orthorhombic CaCuOS (Pmmm, #47), pressure: 1.5 GPa
functional: DFT (PBE)
lattice constant a: 3.647 Å
lattice constant b: 4.062 Å
lattice constant c: 4.436 Å
density: 3.833 g/cm³
mean distance to the nearest neighbour: 2.252 Å
shortest distance from Cu to its first shell of neighbours: 2.031 Å

TiSnS4 (P3m1)
functional: PBE+D3(BJ)
lattice constant a: 3.530 Å
lattice constant c: 11.45 Å
density: 3.962 g/cm³
mean distance to the nearest neighbour: 2.496 Å
shortest distance from Ti to its first shell of neighbours: 2.447 Å
longest distance from Ti to its first shell of neighbours: 2.452 Å

monoclinic lithium cobalt gallium oxide (LiCo2GaO4) (C2/m, #12), pressure: 4 GPa
functional: DFT (PBEsol)
lattice constant a: 10.85 Å
lattice constant b: 2.798 Å
lattice constant c: 5.043 Å
density: 5.912 g/cm³
mean distance to the nearest neighbour: 1.923 Å
shortest distance from Ga to its first shell of neighbours: 2.095 Å

Sc2AlGaO6 (Cm), at 8 GPa
functional: DFT (PBEsol)
lattice constant a: 11.45 Å
lattice constant b: 3.006 Å
lattice constant c: 6.303 Å
density: 4.514 g/cm³
mean distance to the nearest neighbour: 1.899 Å
shortest distance from Sc to its first shell of neighbours: 1.918 Å

tetragonal ordered Zr0.5Ti0.5O2 (P-4m2, #115)
functional: DFT (PBEsol)
lattice constant a: 3.483 Å
lattice constant c: 5.146 Å
density: 5.403 g/cm³
mean distance to the nearest neighbour: 1.986 Å
lab value: Zr0.5Ti0.5O2 (orthorhombic, Pbcn): density 5.15 g/cm³ (theoretical density from unit cell)

cubic LaCoO3 (Pm-3m), at 6 GPa
functional: DFT (PBEsol)
lattice constant a: 3.744 Å
density: 7.778 g/cm³
mean distance to the nearest neighbour: 2.027 Å
shortest distance from Co to its first shell of neighbours: 1.872 Å
longest distance from Co to its first shell of neighbours: 1.872 Å
change in volume: -2.612 %
lab value: LaCoO3 (Pm-3m) at ambient pressure: a = 3.82 Å (diffraction); LaCoO3 (perovskite, R-3c) at ambient pressure: density 7.3 g/cm³ (from unit-cell volume)

rhombohedral manganese iron silicide (Mn3FeSi4) (R3, #146)
functional: DFT (PBE)
lattice constant a: 6.370 Å
lattice constant c: 7.766 Å
density: 6.079 g/cm³
mean distance to the nearest neighbour: 2.276 Å
shortest distance from Fe to its first shell of neighbours: 2.262 Å
longest distance from Fe to its first shell of neighbours: 2.767 Å

monoclinic ordered In0.2Ga0.4Al0.4As (Cm, #8)
functional: DFT (PBE)
lattice constant a: 13.66 Å
lattice constant b: 4.123 Å
lattice constant c: 10.11 Å
density: 4.574 g/cm³
mean distance to the nearest neighbour: 2.500 Å
β of the conventional cell: 119.4 °

GeBi4Te7 (P-3m1), at 4 GPa
functional: rev-vdW-DF2
lattice constant a: 4.278 Å
lattice constant c: 23.19 Å
density: 8.141 g/cm³
mean distance to the nearest neighbour: 3.028 Å
shortest distance from Ge to its first shell of neighbours: 2.946 Å
longest distance from Ge to its first shell of neighbours: 2.946 Å
lab value: GeBi4Te7 (trigonal, P-3m1) at ambient pressure: a = 4.348 Å, density 7.638 g/cm³ (from X-ray cell)

trigonal cobalt nickel silicide (Co2NiSi6) (P-3m1, #164), pressure: 2 GPa
functional: DFT (PBEsol)
lattice constant a: 3.745 Å
lattice constant c: 9.231 Å
density: 5.111 g/cm³
mean distance to the nearest neighbour: 2.277 Å
shortest distance from Co to its first shell of neighbours: 2.258 Å
longest distance from Co to its first shell of neighbours: 2.305 Å

rhombohedral lithium manganese fluoride (LiMnF3) (R-3, #148)
functional: r2SCAN meta-GGA
lattice constant a: 5.222 Å
lattice constant c: 13.89 Å
density: 3.610 g/cm³
mean distance to the nearest neighbour: 1.993 Å
shortest distance from Li to its first shell of neighbours: 1.975 Å
longest distance from Li to its first shell of neighbours: 2.119 Å

fcc silver
functional: r2SCAN meta-GGA
lattice constant a: 4.106 Å
density: 10.35 g/cm³
mean distance to the nearest neighbour: 2.903 Å
lab value: a = 4.086 Å (fcc), density 10.5 g/cm³ (pure)

cubic Ni20B6Sn3 (Fm-3m, #225), uniaxial strain ε = -1.5% along [111]
functional: r2SCAN meta-GGA
lattice constant a: 10.57 Å
density: 8.980 g/cm³
mean distance to the nearest neighbour: 2.124 Å
shortest distance from Ni to its first shell of neighbours: 2.048 Å
longest distance from Ni to its first shell of neighbours: 2.130 Å
mean transverse strain: 0.496 %
lab value: unstrained Ni20B6Sn3 (Fm-3m): a = 10.598 Å (diffraction)

ZrMoS4 (P-6m2), -1.6% uniaxial strain along [0001]
functional: PBE+D3(BJ)
lattice constant a: 3.339 Å
lattice constant c: 11.83 Å
density: 4.587 g/cm³
mean distance to the nearest neighbour: 2.483 Å
shortest distance from Zr to its first shell of neighbours: 2.522 Å
longest distance from Zr to its first shell of neighbours: 2.522 Å

Ti4V3N7 (C2/m)
functional: r2SCAN meta-GGA
lattice constant a: 9.753 Å
lattice constant b: 2.950 Å
lattice constant c: 8.969 Å
density: 5.717 g/cm³
mean distance to the nearest neighbour: 2.056 Å
β of the conventional cell: 95.27 °

trigonal Si2CGe (P3m1, #156)
functional: DFT (PBEsol)
lattice constant a: 3.491 Å
lattice constant c: 5.947 Å
density: 3.726 g/cm³
mean distance to the nearest neighbour: 2.046 Å
shortest distance from Ge to its first shell of neighbours: 2.108 Å
longest distance from Ge to its first shell of neighbours: 2.108 Å

orthorhombic CdHgPBr (Pmm2, #25)
functional: DFT (PBEsol)
lattice constant a: 4.433 Å
lattice constant b: 4.455 Å
lattice constant c: 5.908 Å
density: 6.033 g/cm³
mean distance to the nearest neighbour: 2.532 Å
shortest distance from Br to its first shell of neighbours: 2.785 Å

C15 TaCo2
functional: DFT (PBE)
lattice constant a: 6.720 Å
density: 13.08 g/cm³
mean distance to the nearest neighbour: 2.513 Å
lab value: a = 6.72 Å (MgCu2 type (C15)); TaCo2 (α, MgZn2 type, P63/mmc): density 12.73 g/cm³ (X-ray density, X-ray diffraction)

tetragonal SnSi2CGe2 (I-4m2, #119)
functional: DFT (PBEsol)
lattice constant a: 3.687 Å
lattice constant c: 16.63 Å
density: 4.879 g/cm³
mean distance to the nearest neighbour: 2.241 Å

Mn3Ni3AsP2 (P-6)
functional: DFT (PBEsol)
lattice constant a: 5.882 Å
lattice constant c: 3.424 Å
density: 7.734 g/cm³
mean distance to the nearest neighbour: 2.268 Å

trigonal yttrium scandium gallium nitride (YScGaN3) (P3m1, #156)
functional: DFT (PBE)
lattice constant a: 3.268 Å
lattice constant c: 7.778 Å
density: 5.670 g/cm³
mean distance to the nearest neighbour: 2.265 Å
shortest distance from Y to its first shell of neighbours: 2.368 Å
longest distance from Y to its first shell of neighbours: 2.368 Å

monoclinic chromium platinum sulfide (CrPtS4) (P2/m, #10), under biaxial strain of +2% in the (100) plane
functional: rVV10
lattice constant a: 4.999 Å
lattice constant b: 3.620 Å
lattice constant c: 6.207 Å
density: 5.548 g/cm³
mean distance to the nearest neighbour: 2.417 Å
shortest distance from Cr to its first shell of neighbours: 2.409 Å

KNaGeAs2 (Ima2), -1.5% biaxial strain in the (001) plane
functional: DFT (PBE)
lattice constant a: 6.550 Å
lattice constant b: 6.698 Å
lattice constant c: 13.10 Å
density: 3.289 g/cm³
mean distance to the nearest neighbour: 2.782 Å
shortest distance from As to its first shell of neighbours: 2.477 Å

cubic iron cobalt zinc silicide (FeCoZnSi) (F-43m, #216), pressure: 3 GPa
functional: DFT (PBE)
lattice constant a: 5.748 Å
density: 7.284 g/cm³
mean distance to the nearest neighbour: 2.489 Å
shortest distance from Co to its first shell of neighbours: 2.489 Å
longest distance from Co to its first shell of neighbours: 2.489 Å
change in volume: -1.956 %